Experiment gives Mn3Sn (P63/mmc) an ordered moment of 3 μB (for Mn, by neutron diffraction). GGA-PBE gives hexagonal Mn₃Sn (P6₃/mmc) a max. atomic spin moment ms of 1.636 Bohr magnetons.
r²SCAN predicts that Th4AsP3 (Im-3m) has a vt (polycrystal) of 1.979 km s⁻¹ and an elastic Debye temperature θD of 232.6 K.